First-principles data

Q: What does DD-r²SCANH with spin-orbit coupling give for orthorhombic Cd2SeTe2Zn (Imm2, No. 44)?
A: The difference between the lowest direct and fundamental band gaps (E_dir − E_g) in DD-r2SCANH is 0.00 eV.

Q: What does r²SCAN give for trigonal Au2Pt (P-3m1, No. 164)?
A: The E_f is 0.0 eV/atom.

Task: estimate the r²SCAN+rVV10 result for MgZn4Se5 (I-4).
Answer: density ρ 4.88 g/cm^3, E_hull (compound itself excluded from the hull) 12 meV/atom and cohesive energy (E_coh) 3.14 eV/atom

Q: What does r²SCAN give for rhombohedral ordered Ba0.8Sr0.2ZrO3 (R-3m, No. 166)?
A: The E_f is -3.6 eV/atom.

Q: What does r²SCAN+U give for monoclinic CrP3O9 (chromium(III) metaphosphate) (P21/c, No. 14) (remark: the magnetic order is undecided)?
A: The maximum atomic magnetic moment μ_max is 2.43 μB, the μ_0M_s is 0.00 T and the ferromagnetic stabilization energy relative to the lowest competing magnetic order is 0.0 meV per magnetic atom.

Task: estimate the r²SCAN result for tetragonal AlCu3S4 (I-42m, No. 121).
Answer: density ρ 4.01 g/cm^3, E_hull (compound itself excluded from the hull) 11 meV/atom, cohesive energy (E_coh) 4.02 eV/atom and density of states at the Fermi level 0.80 per eV per atom

As measured, GdCrO3 (Pnma) has a volume of 11.13 Å³/atom (diffraction).
Q: What does r²SCAN give for GdCrO3 (Pnma)?
A: The V/N is 11 A^3/atom.

Q: What does r²SCAN+rVV10 give for the (121) facet of orthorhombic thulium cobaltite (remark: 4f levels left out)?
A: The semilocal electron affinity χ = E_vac − E_C is 5.11 eV and the IE (semilocal DFT) is 6.25 eV.

Task: estimate the RPBE result for the (001) facet of orthorhombic MoO6TeZn (P21212, No. 18).
Answer: H adsorption energy (RPBE) 0.60 eV

Q: What does r²SCAN give for the (101) surface of YNi2Si (Pnma) (no spin)?
A: The surface formation energy is 1.5 J/m2.

Task: estimate the the study of doping limits (r²SCAN+rVV10, against HSE06's band edges) result for rhombohedral As2STe2 (R-3m, No. 166).
Answer: n-type dopability limit below the conduction-band minimum (CBM) 0.45 eV, lowest Fermi level attainable by p-type doping, referenced to the VBM 0.18 eV and doping limit (lesser of n-type and p-type) 0.18 eV

Task: estimate the r²SCAN result for rhombohedral Ir4Ru5 (R-3m, No. 166).
Answer: net spin moment 0.0 μB/atom

Task: estimate the the study of adsorption in HSE06+D4 (starting from r²SCAN's structures) result for the (110) facet of tetragonal Al2SiTe (I-42d, No. 122).
Answer: CO adsorption energy (HSE06+D4) -0.70 eV

Q: What does HSE06 give for cubic BiNiYb (F-43m, No. 216)?
A: The theoretical band gap is 0.0 eV.

Q: What does r²SCAN give for Ag2HgGeSeS3 (Cm)?
A: The E_f is -0.3 eV/atom.

Q: What does r²SCAN give for the (116) facet of tetragonal B2Co2Zr (I4/mmm, No. 139) (non-spin-polarized)?
A: The vacuum work function is 4.1 eV.